DFT results

compound; space group; case; measured; functional; result
CSi7; Pm; -; -; PBEsol; "DOS within ~0.2 eV of EF 0.095 states/eV per atom; Voigt–Reuss–Hill shear modulus 64.77 GPa; Young's modulus E in the Hill approximation 161.2 GPa; Voigt-Reuss-Hill Poisson ratio ν_VRH 0.245; HV (empirical estimate) 9.780 GPa; longitudinal sound speed in the polycrystalline material 8.712 km s⁻¹"
niobium tantalum nitride (Nb2TaN3); P-6m2; at the lattice parameters of Nb2VN3; -; r²SCAN; "mean NN distance 2.176 Å; average distance from the Ta site to its 6 nearest neighbors 2.178 Å"
ordered TiSi0.5Ge0.5; C2/m; (001) in-plane biaxial strain of +1%; -; PBEsol; "DOS within ~0.2 eV of EF 0.601 states/eV per atom; strain energy Es 1.800 meV/atom; half-trace of the in-plane stress tensor (compression negative) 2.426 GPa"
ordered PdGe0.25Si0.75; Pm; -; -; SCAN; DOS within ~0.2 eV of EF 0.222 states/eV per atom
rutile HfO2; -; -; -; WC; softest optical mode frequency at q = 0 (negative if unstable) 94.69 cm^-1
intermetallic MnCo3; Pm-3m; -; -; PBEsol; V/N 10 Å^3/atom
cubic perovskite PbTiO3; -; at p = 12 GPa; -; r²SCAN; hole eff. mass (directional harmonic avg.) 0.423 m_e
orthorhombic PtSi; Pnma; +1.2% biaxial strain in the (001) plane; unstrained PtSi (Pnma): volume 14.79 Å³/atom (diffraction); PBE; V/N 16 Å^3/atom
GaAl3N4; Cm; -; -; PBEsol; heat of formation -1.3 eV/atom
Ni; -; -; volume 10.94 Å³/atom (293 K, diffraction); rSCAN; V/N 11 Å^3/atom
intermetallic Ag2AuSn; Pmm2; -; -; PW91; heat of formation 0.0 eV/atom
rock-salt ScN; Fm-3m; -; volume 10.94 Å³/atom (diffraction); AM05; V/N 11 Å^3/atom